Calculations on orthorhombic V3Mn4Ga (space group #47) with GGA-PBEsol yield a lowest optical phonon at the zone centre (negative if imaginary) of 139.1 cm⁻¹.
With GGA-PBEsol, we obtain for tetragonal CeCoGeH (space group #129) ((110) biaxial strain, ε = -2.4%) a computed band gap of 0.00 eV.
Calculations on MnFe3PtNi (space group Pmm2) (at 2.5 GPa) with GGA-PBEsol (remark: doubtful) yield a volume of 11.5 Å³/atom.
With PET-OMat-S (machine-learned potential), we obtain for rhombohedral MgIn4Sb4S (space group #160) (remark: without LO-TO splitting) a highest zone-center phonon of 275 cm-1.
With r²SCAN, we obtain for monoclinic Sn2HgZnS4 (space group #8) a computed band gap of 0.71 eV.
Calculations on hexagonal BaSb (space group #194) with DFT-LDA yield a density of states within about 0.2 eV of the Fermi level of 1.341 states/eV per atom and a mean Fermi velocity of 2.935 10⁵ m/s.
Calculations on orthorhombic TaPd3 (space group #59) (in the TaNi3 lattice) with HISS yield a computed band gap of 0.00 eV.
With GGA-PBEsol, we obtain for triclinic Mg2V2O7 (space group #2) (ε_[010] = -1%, uniaxial) (remark: doubtful) a hole mass (harmonic mean over directions) of 2.455 m_e.
Calculations on cubic TiCo (space group #221) ((110) biaxial strain, ε = -2%) with DFT-LDA yield a magnetic moment of 0.00 μB/atom.
Calculations on tetragonal O (space group #92) (P = 6 GPa) with rVV10+SOC yield a largest spin moment on one atom of 0.795 μB and a largest orbital moment on one atom, in size of 0.001 μB.
With HSE, we obtain for hexagonal AuBiO2 (space group #194) (remark: doubtful: it includes the strain energy of another functional's geometry) a formation energy of -0.64 eV/atom.
Calculations on monoclinic ZrSn2S4Se2 (space group #12) ((001) biaxial strain, ε = +3%) with HSE06+D3 yield a lattice constant a of 19.81 Å, a lattice constant b of 3.806 Å, a lattice constant c of 6.067 Å, a density of 4.464 g/cm³, a mean distance to the nearest neighbour of 2.616 Å and a shortest distance from S to its first shell of neighbours of 2.584 Å.
With PET-MAD-S 1.6 (machine-learned potential), we obtain for monoclinic C8H4As2 (space group #14) (remark: doubtful: it includes the strain energy of another functional's geometry) a formation energy of 0.38 eV/atom.
Calculations on trigonal Mn2GeBr6 (space group #163) with r²SCAN+rVV10 yield a computed band gap of 2.90 eV.
Calculations on orthorhombic CrAu5 (space group #65) (-3.6% strain along [010], no Poisson relaxation) with GGA-PBEsol yield a magnetic moment of 0.69 μB/atom.
With r²SCAN, we obtain for rhombohedral Cd7HgS7Se (space group #160) (ε_[0001] = -1%, uniaxial) an energy relative to the unstrained cell of 0.623 meV/atom and a uniaxial stress, positive in tension of -0.649 GPa.
Calculations on ZrNbCu2Sn4 (space group Cm) (at 8 GPa) with HSE yield a computed band gap of 0.00 eV.
With r²SCAN+rVV10, we obtain for triclinic C3H3N7S3 (space group #2) (P = 1.5 GPa) a computed band gap of 0.71 eV.
Calculations on rhombohedral YScIn2N4 (space group #160) ((0001) biaxial strain, ε = +1%) with GGA-PBEsol yield an electron effective mass of 0.37 m_e.
With GGA-PBEsol, we obtain for rhombohedral Zr4C2SO (space group #166) a density of states within about 0.2 eV of the Fermi level of 0.267 states/eV per atom.
Calculations on full-Heusler MnCo2Al ((001) biaxial strain, ε = -0.75%) with DFT-LDA yield a density of states within about 0.2 eV of the Fermi level of 0.531 states/eV per atom, a mean Fermi velocity of 1.488 10⁵ m/s, a spin polarisation near the Fermi level of 89.22 %, a largest spin moment on one atom of 2.457 μB, a magnetocrystalline anisotropy (positive for an easy axis) of 0.017 meV/atom and a magnetocrystalline anisotropy per volume (positive for an easy axis) of 0.254 MJ/m³.
With HSE03, we obtain for trigonal TiWMn4 (space group #164) a density of states within about 0.4 eV of the Fermi level of 0.942 states/eV per atom.
Calculations on hexagonal CsHgNO3Cl2 (space group #194) with HSE yield a computed smallest direct gap of 4.876 eV. Measurements on it find a band gap of 3.1 eV.
Calculations on Zr3ZnN2 (space group P63/mmc) with PET-MAD-S 1.6 (machine-learned potential) yield a volume of 14.7 Å³/atom.